DFT results

We ran PBEsol on vanadium on the Mo site in hexagonal MoCrC₂ (P6₃/mmc) (1 in 8) and found that its lattice constant a is 2.788 Å, its c-axis lattice parameter is 10.84 Å, its average bond length at the dopant site (6 nearest neighbors) is 2.144 Å and its volumetric strain based on volume per atom is -0.856 %.
When monoclinic BiSb₃Se₂Te₄ (Pm) is calculated with PBE, the lattice constant a is 7.395 Å, the unit-cell parameter b is 4.272 Å, the c-axis lattice parameter is 10.86 Å, the ρ is 6.141 g/cm³, the mean nearest-neighbour (NN) spacing is 2.931 Å and the conventional unit cell angle β is 101.5 deg.
When MoO3-II (P21/m) is calculated with rev-vdW-DF2, the lattice constant a is 3.902 Å, the unit-cell parameter b is 3.703 Å, the c-axis lattice parameter is 7.262 Å, the ρ is 4.684 g/cm³, the mean nearest-neighbour (NN) spacing is 1.770 Å and the conventional unit cell angle β is 103.4 deg. Measurements on it find a = 3.954, b = 3.687, c = 7.095 Å (on the paper's own axes). Measurements on MoO3 (Pnma) find a density of 4.696 g/cm³ (299 K).
We ran PBE+D3(BJ) on monoclinic MoSeTe (P2₁/m) and found that its lattice constant a is 6.284 Å, its unit-cell parameter b is 3.279 Å, its c-axis lattice parameter is 13.10 Å, its ρ is 7.548 g/cm³, its mean nearest-neighbour (NN) spacing is 2.599 Å and its conventional unit cell angle β is 99.34 deg.
When In on the Si site (site 2 of 3) in monoclinic ordered Sn₀.₂Si₀.₃Ge₀.₅ (Cm) (1 in 9) is calculated with PBE, the lattice constant a is 7.212 Å, the unit-cell parameter b is 4.170 Å, the c-axis lattice parameter is 17.11 Å, the average bond length at the dopant site (4 nearest neighbors) is 2.641 Å and the volumetric strain based on volume per atom is 1.592 %.
When Cu substituting for Ge (site 5 of 5) in Ni8Ge5Si3 (Pm) (1 in 10) is calculated with PBE, the lattice constant a is 5.387 Å, the unit-cell parameter b is 3.323 Å, the c-axis lattice parameter is 11.68 Å, the average bond length at the dopant site (6 nearest neighbors) is 2.490 Å and the volumetric strain based on volume per atom is -0.676 %.
When ilmenite-type MnNiO₃ (R3̄) is calculated with r2SCAN, the lattice constant a is 4.880 Å and the c-axis lattice parameter is 13.52 Å. In the lab, MnNiO3 (R-3) shows a = 4.905 Å (ilmenite, 298 K).
When monoclinic HfSnSe₂Te₂ (Pm) is calculated with PBE+D3(BJ), the lattice constant a is 6.465 Å, the unit-cell parameter b is 3.801 Å, the c-axis lattice parameter is 6.959 Å, the ρ is 6.898 g/cm³, the mean nearest-neighbour (NN) spacing is 2.744 Å and the conventional unit cell angle β is 90.61 deg.